Simulation summary

Formula  Space group  Theory  Remark  Result  observed
tetragonal NiMn<sub>3</sub>  P-4m2, No. 115  DFT-r2SCAN  the magnetic order is undecided  largest atomic moment 3.63 μB; magnetisation 0.00 T; size of the spin polarisation at Fermi level 0.00 %; lead of parallel spins over the best other order -220 meV per magnetic atom  -
monoclinic V<sub>2</sub>CrTe<sub>4</sub>  Cm, No. 8  DFT-r2SCAN  -  largest atomic moment 3.33 μB; magnetisation 0.54 T; size of the spin polarisation at Fermi level 95 %; lead of parallel spins over the best other order 22 meV per magnetic atom  -
orthorhombic TcMg<sub>3</sub>N<sub>4</sub>  Pmn2<sub>1</sub>, No. 31  DFT-r2SCAN  -  largest atomic moment 0.47 μB; magnetisation 0.11 T; size of the spin polarisation at Fermi level 100 %; lead of parallel spins over the best other order 14 meV per magnetic atom  -
tetragonal Mg<sub>4</sub>CuO<sub>5</sub>  I4/mmm, No. 139  DFT-r2SCAN  the magnetic order is undecided  largest atomic moment 0.65 μB; magnetisation 0.13 T; size of the spin polarisation at Fermi level 100 %; lead of parallel spins over the best other order 0.0 meV per magnetic atom  -
rhombohedral Ni<sub>2</sub>Ba<sub>2</sub>I  R-3m, No. 166  DFT-r2SCAN  the magnetic order is undecided  largest atomic moment 0.42 μB; magnetisation 0.04 T; size of the spin polarisation at Fermi level 22 %; lead of parallel spins over the best other order 0.0 meV per magnetic atom  -
trigonal Cr<sub>2</sub>Al<sub>4</sub>O<sub>9</sub>  P-3c1, No. 165  r2SCAN+U  -  largest atomic moment 2.41 μB; magnetisation 0.00 T; lead of parallel spins over the best other order -30.5 meV per magnetic atom  -
monoclinic FeSiB  C2/m, No. 12  DFT-r2SCAN  -  largest atomic moment 1.08 μB; magnetisation 0.00 T; size of the spin polarisation at Fermi level 0.00 %; lead of parallel spins over the best other order -43 meV per magnetic atom  -
tetragonal Mn<sub>2</sub>BaGe<sub>2</sub>  I4/mmm, No. 139  DFT-r2SCAN  -  largest atomic moment 3.92 μB; magnetisation 0.00 T; size of the spin polarisation at Fermi level 0.00 %; lead of parallel spins over the best other order -92 meV per magnetic atom  ordered moment 3.6 μB (for Mn, 2 K, neutron diffraction)
BaTbCuO2(BO3)  P4bm  r2SCAN+U  4f moments left out  largest atomic moment 0.59 μB; magnetisation 0.00 T; lead of parallel spins over the best other order -179 meV per magnetic atom  -
BiMnVO5  P-1  r2SCAN+U  -  largest atomic moment 4.16 μB; magnetisation 0.00 T; lead of parallel spins over the best other order -1 meV per magnetic atom  -
tetragonal ZrLuSb  I4/mmm, No. 139  DFT-r2SCAN  the magnetic order is undecided  largest atomic moment 0.03 μB; magnetisation 0.02 T; size of the spin polarisation at Fermi level 11 %; lead of parallel spins over the best other order 0.0 meV per magnetic atom  -
ZnSc4N3  P63/mmc  DFT-r2SCAN  the magnetic order is undecided  largest atomic moment 0.04 μB; magnetisation 0.03 T; size of the spin polarisation at Fermi level 42 %; lead of parallel spins over the best other order 1 meV per magnetic atom  -
orthorhombic VPtO<sub>4</sub>  Cmmm, No. 65  r2SCAN+U  -  largest atomic moment 0.84 μB; magnetisation 0.00 T; lead of parallel spins over the best other order -17 meV per magnetic atom  -
CsO3  P21/c  DFT-r2SCAN  the magnetic order is undecided  largest atomic moment 0.29 μB; magnetisation 0.00 T; lead of parallel spins over the best other order 0.0 meV per magnetic atom  -
cubic Ir<sub>7</sub>Fe  Fm-3m, No. 225  DFT-r2SCAN  -  largest atomic moment 3.43 μB; magnetisation 0.00 T; size of the spin polarisation at Fermi level 0.00 %; lead of parallel spins over the best other order -46 meV per magnetic atom  -
monoclinic FeCa<sub>2</sub>SbO<sub>6</sub>  P2<sub>1</sub>/m, No. 11  DFT-r2SCAN  -  largest atomic moment 3.85 μB; magnetisation 0.00 T; lead of parallel spins over the best other order -134 meV per magnetic atom  -
MnIn2F6  P-1  HSE06+D3  the magnetic order is undecided  largest atomic moment 4.16 μB; magnetisation 0.00 T; lead of parallel spins over the best other order -1 meV per magnetic atom  -
monoclinic CrV<sub>3</sub>C  C2/m, No. 12  DFT-r2SCAN  -  largest atomic moment 1.00 μB; magnetisation 0.00 T; size of the spin polarisation at Fermi level 0.00 %; lead of parallel spins over the best other order -11 meV per magnetic atom  -
hexagonal Fe<sub>6</sub>MgGe<sub>6</sub>  P6/mmm, No. 191  DFT-r2SCAN  -  largest atomic moment 2.49 μB; magnetisation 0.00 T; size of the spin polarisation at Fermi level 0.00 %; lead of parallel spins over the best other order -32 meV per magnetic atom  ordered moment 1.59 μB (for Fe, powder neutron diffraction)
monoclinic AgCoLa<sub>2</sub>  P2<sub>1</sub>/m, No. 11  r2SCAN+rVV10  -  largest atomic moment 1.10 μB; magnetisation 0.00 T; size of the spin polarisation at Fermi level 0.00 %; lead of parallel spins over the best other order -33 meV per magnetic atom  -
tetragonal Fe<sub>8</sub>V<sub>4</sub>Tb  I4/mmm, No. 139  DFT-r2SCAN  4f moments left out  largest atomic moment 2.57 μB; magnetisation 0.73 T; size of the spin polarisation at Fermi level 48 %  -
MnCoP2  Pmc21  DFT-r2SCAN  -  largest atomic moment 1.79 μB; magnetisation 0.00 T; size of the spin polarisation at Fermi level 0.00 %; lead of parallel spins over the best other order -6 meV per magnetic atom  -
Zr2CoNi  Fm-3m  DFT-r2SCAN  -  largest atomic moment 1.49 μB; magnetisation 0.03 T; size of the spin polarisation at Fermi level 4 %; lead of parallel spins over the best other order 5 meV per magnetic atom  -
SrCu3Sn4O12  Im-3  r2SCAN+U+rVV10  -  largest atomic moment 0.70 μB; magnetisation 0.15 T; lead of parallel spins over the best other order 1 meV per magnetic atom  -